Calculated properties

D019 WCo₃ in P6₃/mmc, point defect Al_W, site fraction 1/6 by DFT-r2SCAN -> density of states within about 0.4 eV of the Fermi level 0.703 states/eV per atom, spin polarisation near the Fermi level -26.95 %, net spin moment of the cell 8.744 μB, largest spin moment on one atom 0.699 μB
W2S3Te in P2/m by r2SCAN+D3(BJ) -> mean distance from Te to its 3 nearest neighbours 2.714 Å
scandium copper selenide ScCuSe₂, (110)-cut slab, approximately 11 Å thick, indexed in the ordered unit cell, with S on the outermost Se sites by DFT-PBEsol -> electron affinity 4.18 eV
Cd₄HgS₃Te₂ in Cm, neutral point defect Hg_Cd (next to 3 S and 1 Te), 30-site supercell by PBEsol0 -> calculated widest gap near the Fermi level 0.898 eV, calculated gap between filled and empty levels 0.898 eV
TaNbNi in Fmmm, neutral Ta vacancy, 36-atom cell by vdW-DF2 -> density of states within about 0.4 eV of the Fermi level 1.038 states/eV per atom
Hg3SSe2 in Cmc21 by DFT-r2SCAN -> bulk modulus 52 GPa
ordered Hg₀.₆Zn₀.₄Te in C2 by DFT-HSE06 -> calculated widest gap near the Fermi level 0.731 eV, calculated gap between filled and empty levels 0.731 eV
titanium palladium telluride TiPdTe₄ in P3̄m1, point defect Ni_Pd, site fraction 1/4 by DFT-PBEsol -> density of states within about 0.4 eV of the Fermi level 0.627 states/eV per atom
intermetallic W₅RuPt₄ in P4/mmm, (101) surface, slab thickness = 10.8 Å by DFT (LDA) (remark: doubtful: it includes the strain energy of another functional's geometry) -> surface energy 3.58 J/m2
iron silicide Fe₃Si₄ in C2/m by SevenNet-l3i5 (machine-learned potential) -> bulk modulus 161 GPa
calcium palladium copper germanide Ca₂Pd₂CuGe₃ in Pm by DFT-HSE06 -> calculated band gap 0.00 eV
Ru2Al3 in I4/mmm, Mn substituting for Al (next to 6 Al and 8 Ru), 1 in 15 by AM05 -> density of states within about 0.4 eV of the Fermi level 0.354 states/eV per atom, spin polarisation near the Fermi level 2.40 %, net spin moment of the cell 2.789 μB, largest spin moment on one atom 2.858 μB
scandium carbide Sc₃C₂ in R3̄c, point defect Lu_Sc, site fraction 1/18 by DFT-PBEsol -> substitution energy 0.30 eV
cubic gadolinium(III) oxide by DFT-r2SCAN -> largest spin moment on one atom 6.920 μB
intermetallic AuCu₂Sn₃ in R3̄ by PET-OMat-S (machine-learned potential) -> formation energy -0.09 eV/atom
intermetallic CoNi in R3̄m by DFT-r2SCAN -> density of states within about 0.2 eV of the Fermi level 0.967 states/eV per atom, mean Fermi velocity 3.380 10⁵ m/s, spin polarisation near the Fermi level -72.18 %, largest spin moment on one atom 1.907 μB [experimental value: CoNi (Fm-3m): ordered moment = 1.8 μB (for Co, neutron diffraction)]
hafnium zirconium tantalum silicide HfZrTa₂Si₂, (100)-cut slab, thickness: approx. 8 Å by DFT (LDA) -> work function 4.38 eV
intermetallic Pd₃InSn₂ in C2/m, point defect Cd_In, site fraction 1/6 by DFT-HSE06 -> density of states within about 0.4 eV of the Fermi level 0.376 states/eV per atom
DyPd2In in Fm-3m by DFT-PBEsol -> volume 18.8 Å³/atom [experimental value: volume = 18.97 Å³/atom (diffraction)]
intermetallic PdAuBi₆ in R3̄, (112̄0) surface, slab thickness = 7.0 Å by HISS -> calculated band gap 0.00 eV
ZrSn₄S₇Se₃ in P3m1, point defect I_Se (site 1 of 3), site fraction 1/9 by MS0 (remark: doubtful: the moment doesn't fit the electron count, so bands are partly filled on this k-mesh) -> calculated widest gap near the Fermi level 0.505 eV, calculated gap between filled and empty levels 0.000 eV
titanium ruthenium silicide Ti₄Ru₅Si in P4/mmm, neutral point defect Vac_Ru (site 1 of 3), 40-site supercell by DFT-HSE06 -> density of states within about 0.4 eV of the Fermi level 0.189 states/eV per atom
Na8Cu5O10 in Cm, neutral Cu vacancy (site 2 of 3), 46-atom cell by PBEsol+DMFT -> largest lasting moment of a d shell in the paramagnet 0.528 μB, largest instantaneous moment of a d shell 0.863 μB
InSiS3 in P-31m by DFT (LDA) -> calculated widest gap near the Fermi level 1.053 eV, calculated gap between filled and empty levels 1.053 eV
lanthanum nickel silicide LaNi₆Si₄ in P6̄m2, point defect In_Si (9-fold site), site fraction 1/12 by DFT-PBEsol -> substitution energy 2.04 eV
monoclinic yttrium orthoniobate by r2SCAN+rVV10 -> calculated widest gap near the Fermi level 4.114 eV, calculated gap between filled and empty levels 4.114 eV [experimental value: band gap = 4.56 eV (monoclinic fergusonite, powder, 300 K, diffuse reflectance)]
ordered MgSe₀.₈Te₀.₂ in I4̄m2 by MS0 -> hole mass (harmonic mean over directions) 0.748 m_e
calcium zinc silicide CaZnSi in P6₃/mmc, neutral point defect Vac_Si, 24-atom host supercell, chemical potentials taken from the elemental phases by DFT (LDA) -> formation energy 2.21 eV
alpha-tellurium(IV) oxide in P4₁2₁2, point defect Ir_Te, with 6.25% iridium by DFT-HSE06 (remark: doubtful) -> calculated widest gap near the Fermi level 1.467 eV [experimental value: TeO2 (P41212): optical gap = 3.69 eV (from a Tauc plot for an indirect gap, at room temperature, by diffuse reflectance, on a powder)]
ordered Ta₀.₈Nb₀.₂Ir in P4/mmm, (101) surface, slab thickness = 11.3 Å by DFT-HSE06 -> work function 4.26 eV
Ge₄Si₂₇As in Cm by DFT-HSE06 -> calculated widest gap near the Fermi level 0.713 eV, calculated gap between filled and empty levels 0.000 eV
Ga₃Al₂P₂Sb₃ in R3m by DFT-PBEsol -> formation energy -0.19 eV/atom